Relaxed structures from a DFT study of interstitial Au in BP (F-43m)

They can include metastable forms and reference structures, such as a clean host or a free molecule. Learned potentials proposed many of the starting structures, and made any amorphous part.

A periodic cell (AuB27P27, charge +1), relaxed in HSE06 with forces of up to 0.13 eV/Å left:
55
Lattice="-6.8043 0 6.8043 0 6.8043 6.8043 -6.8043 6.8043 0" pbc="T T T"
B -4.561 6.799 2.266
B -6.463 8.696 2.488
Au -1.333 2.987 2.781
P -3.563 3.439 3.435
P -5.666 5.642 3.405
P -7.828 7.642 3.476
B -6.821 11.299 4.531
B -4.566 4.566 4.596
B -2.282 6.806 4.559
B -9.097 9.029 4.637
B -4.506 9.022 4.584
B -6.73 6.702 4.65
P -5.668 3.382 5.66
P -7.941 5.651 5.67
P -3.394 5.667 5.698
P -10.229 7.892 5.658
P -5.644 7.909 5.719
P -7.945 10.178 5.719
B -6.736 4.578 6.742
B -9.088 6.797 6.802
B -0.02 6.774 6.789
B -6.805 9.044 6.828
B -11.334 9.054 6.79
B -9.077 11.317 6.823
B -4.569 11.32 6.79
B -4.503 6.795 6.867
P -8.155 3.698 7.535
P -10.297 5.719 7.89
P -12.448 7.881 7.861
P -7.951 7.918 7.935
P -10.205 10.172 7.931
P -5.684 10.188 7.932
P -7.935 12.434 7.927
P -5.659 5.65 7.958
P -3.364 7.947 7.975
B -9.217 4.734 9.049
B -6.811 6.797 9.072
B -9.076 9.049 9.079
B -4.571 9.057 9.078
B -11.336 11.289 9.074
B -6.807 11.315 9.085
B -9.056 13.53 9.083
P -7.962 5.724 10.204
P -10.21 7.915 10.202
P -5.683 7.916 10.198
P -12.367 10.127 10.248
P -7.944 10.183 10.202
P -10.218 12.431 10.198
B -6.807 9.057 11.338
B -9.076 11.312 11.342
B -11.355 13.574 11.324
P -10.235 10.182 12.449
P -12.501 12.446 12.445
P -7.945 7.932 12.462
B -9.111 9.065 13.533

A periodic cell (AuB27P27, charge +1), relaxed in DD-RSH-CAM with forces of up to 0.12 eV/Å left:
55
Lattice="-6.8043 0 6.8043 0 6.8043 6.8043 -6.8043 6.8043 0" pbc="T T T"
B -4.561 6.799 2.267
B -6.455 8.686 2.495
Au -1.324 2.989 2.765
P -3.56 3.442 3.435
P -5.666 5.642 3.404
P -7.83 7.643 3.48
B -6.821 11.298 4.531
B -4.567 4.566 4.597
B -2.283 6.807 4.561
B -9.095 9.026 4.633
B -4.507 9.022 4.584
B -6.729 6.702 4.65
P -5.669 3.381 5.661
P -7.941 5.652 5.67
P -3.395 5.667 5.699
P -10.228 7.893 5.658
P -5.644 7.909 5.719
P -7.945 10.176 5.716
B -6.735 4.579 6.742
B -9.088 6.797 6.802
B -0.02 6.774 6.789
B -6.805 9.044 6.828
B -11.334 9.054 6.791
B -9.076 11.315 6.822
B -4.568 11.32 6.79
B -4.503 6.795 6.869
P -8.168 3.712 7.523
P -10.296 5.719 7.89
P -12.448 7.88 7.86
P -7.951 7.918 7.935
P -10.204 10.172 7.93
P -5.684 10.187 7.932
P -7.935 12.433 7.927
P -5.66 5.65 7.958
P -3.363 7.947 7.975
B -9.224 4.736 9.058
B -6.812 6.796 9.073
B -9.076 9.049 9.08
B -4.569 9.058 9.079
B -11.337 11.288 9.074
B -6.807 11.314 9.085
B -9.056 13.531 9.084
P -7.964 5.724 10.206
P -10.211 7.915 10.202
P -5.683 7.916 10.198
P -12.368 10.126 10.249
P -7.944 10.183 10.202
P -10.219 12.431 10.198
B -6.807 9.057 11.339
B -9.076 11.312 11.342
B -11.355 13.575 11.325
P -10.236 10.181 12.449
P -12.501 12.445 12.445
P -7.945 7.932 12.462
B -9.112 9.064 13.533

A periodic cell (AuB27P27, net moment 1 μB), relaxed in r2SCAN with forces of up to 0.17 eV/Å left:
55
Lattice="-6.8043 0 6.8043 0 6.8043 6.8043 -6.8043 6.8043 0" pbc="T T T"
B -2.187 2.18 0.049
B -0.031 0.072 0.097
B -4.164 4.261 0.344
B -6.79 8.996 2.234
B -4.482 2.23 2.284
B -6.745 4.509 2.256
P -3.361 3.376 3.391
P -5.627 5.641 3.392
P -7.916 7.882 3.394
B -0.207 4.373 4.337
B -4.493 0.109 4.49
B -6.767 2.265 4.534
B -9.003 4.502 4.537
B -4.499 4.506 4.535
B -6.765 6.766 4.535
B -2.252 6.78 4.538
B -9.065 9.01 4.534
B -4.481 8.999 4.528
P -7.969 10.134 5.639
P -5.634 3.383 5.661
P -7.895 5.642 5.663
P -3.372 5.641 5.657
P -10.179 7.914 5.665
P -5.628 7.89 5.66
B -6.769 4.506 6.807
B -9.037 6.777 6.795
B -4.498 6.766 6.808
B -6.753 9.046 6.795
B -11.307 9.052 6.805
B -9.038 11.311 6.79
P -7.897 3.374 7.941
P -5.639 5.645 7.925
P -12.435 7.913 7.937
P -7.896 7.914 7.915
P -3.363 7.881 7.948
P -10.169 10.185 7.922
P -7.893 12.437 7.922
P -10.122 5.662 7.978
P -5.59 10.139 7.997
B -9.032 4.527 9.084
B -11.302 6.78 9.075
B -6.763 6.789 9.066
B -9.029 9.051 9.062
B -11.318 11.305 9.053
B -9.043 13.537 9.083
P -12.472 10.117 10.092
P -7.939 5.668 10.17
P -10.158 7.903 10.185
P -5.623 7.964 10.159
P -7.889 10.19 10.18
P -10.197 12.436 10.221
P -6.134 6.327 12.083
Au -12.051 11.178 12.268
P -7.929 7.938 12.473
P -10.002 10.083 12.501

A periodic cell (AuB27P27, net moment 1 μB), relaxed in r2SCAN with forces of up to 0.27 eV/Å left:
55
Lattice="-6.8043 0 6.8043 0 6.8043 6.8043 -6.8043 6.8043 0" pbc="T T T"
B -2.206 2.186 0.091
B -4.537 4.508 0.079
B -2.196 0.074 2.258
B -4.54 2.265 2.314
B -6.819 4.515 2.336
B -2.267 4.506 2.307
B -4.541 6.768 2.31
B -6.84 8.99 2.275
P -3.402 3.382 3.432
P -5.673 5.646 3.444
P -7.932 7.915 3.44
B -4.596 0.078 4.593
B -6.791 2.229 4.585
B -4.538 4.51 4.578
B -6.797 6.795 4.579
B -2.27 6.77 4.582
B -4.538 8.999 4.597
B -9.074 9.053 4.575
B -6.836 11.305 4.564
B -8.728 4.267 4.908
P -5.675 3.381 5.701
P -3.414 5.648 5.7
P -7.889 5.673 5.74
P -10.212 7.907 5.683
P -5.673 7.916 5.714
P -7.954 10.186 5.709
B -9.084 6.778 6.838
B -4.532 6.795 6.841
B -11.346 9.011 6.803
B -9.097 11.316 6.844
B -6.799 13.534 6.838
B -6.803 4.533 6.85
B -6.813 9.055 6.851
P -5.709 5.676 7.937
P -12.477 7.881 7.949
P -10.233 10.132 7.899
P -7.925 3.376 7.966
P -10.206 5.644 7.978
P -7.954 7.914 7.968
P -3.386 7.938 7.952
P -5.691 10.193 7.987
P -7.956 12.438 7.98
B -4.754 4.369 8.868
B -6.823 6.792 9.122
B -9.085 9.042 9.122
P -3.804 6.281 9.755
P -7.952 5.647 10.233
P -10.214 7.889 10.244
P -12.61 10.115 10.187
P -5.71 7.961 10.253
P -7.884 10.135 10.268
Au -10.436 11.125 10.63
P -7.922 7.883 12.508
P -12.462 12.43 12.481
P -10.135 10.108 12.693
